First-principles data

SevenNet-0 (machine-learned potential) run on InGaMgO4 (space group R3m) finished: atomic volume = 12.0 A^3/atom
MACE-MPA-0 (machine-learned potential) run on rhombohedral Al2InO6Sc (space group #146) finished: atomic volume = 10.3 A^3/atom
PET-OMat-S (machine-learned potential) run on TaWMo (space group Fmm2) finished: atomic volume = 16.6 A^3/atom
PBE+D3(BJ) run on triclinic As2S2Sb2SeTe3 (space group #2) finished: atomic volume = 26.3 A^3/atom
PET-OMAD-S (machine-learned potential) run on rhombohedral aluminum carbide finished: atomic volume = 11.5 A^3/atom [observed: volume = 11.42 Å³/atom (diffraction)]
PBE run on Li3PS2Se2 (space group P-421m) finished: atomic volume = 21.7 A^3/atom
PET-OMAD-S (machine-learned potential) run on SnSi4CGe4 (space group Imm2) finished: atomic volume = 19.9 A^3/atom
PBEsol run on hexagonal BiCu2Ga (space group #187) finished: atomic volume = 18.0 A^3/atom
LDA run on orthorhombic lead bromide (PbBr2) (space group #62) finished: atomic volume = 33.0 A^3/atom
PET-OMat-S (machine-learned potential) run on cubic CoRu3 (space group #221) finished: atomic volume = 13.0 A^3/atom
optB88-vdW run on L12 LaPd3 (space group Pm-3m) finished: atomic volume = 19.2 A^3/atom [observed: volume = 18.89 Å³/atom (diffraction)]
r2SCAN run on cubic BaO6SnSrZr (space group #216) finished: atomic volume = 14.1 A^3/atom
PET-OMat-S (machine-learned potential) run on tetragonal C2TaV (space group #123) finished: atomic volume = 10.3 A^3/atom
WC run on tetragonal SeTe (space group #123) finished: atomic volume = 26.7 A^3/atom
SevenNet-0 (machine-learned potential) run on tetragonal InN5Sc2Y2 (space group #139) finished: atomic volume = 13.2 A^3/atom
PBEsol run on tetragonal lanthanum vanadate finished: atomic volume = 14.9 A^3/atom [observed: LaVO4 (P21/c): volume = 13.90 Å³/atom (293 K, diffraction)]
PBE run on rhombohedral Mg2SSe (space group #160) finished: atomic volume = 24.9 A^3/atom
optB88-vdW run on orthorhombic MoTe4W (space group #59) finished: atomic volume = 27.4 A^3/atom
PBEsol run on orthorhombic AgS3Ta (space group #62) finished: atomic volume = 21.5 A^3/atom [observed: AgS3Ta (Cmc21): volume = 18.39 Å³/atom (diffraction)]
MACE-MPA-0 (machine-learned potential) run on orthorhombic Hf2O8TiW (space group #21) finished: atomic volume = 13.5 A^3/atom
PET-OMat-S (machine-learned potential) run on NiAs-type chromium antimonide (space group #194) finished: atomic volume = 20.5 A^3/atom [observed: volume = 19.88 Å³/atom (diffraction)]
PET-OMAD-S+D3(BJ) (machine-learned potential) run on monoclinic HfPb4S12Zr3 (space group #6) finished: atomic volume = 21.4 A^3/atom
PBEsol run on tetragonal Pb2Rh (space group #140) finished: atomic volume = 21.6 A^3/atom [observed: volume = 21.64 Å³/atom (diffraction)]
PET-MAD-S 1.6 (machine-learned potential) run on NbSiAs (space group P4/nmm) finished: atomic volume = 16.2 A^3/atom [observed: volume = 16.04 Å³/atom (diffraction)]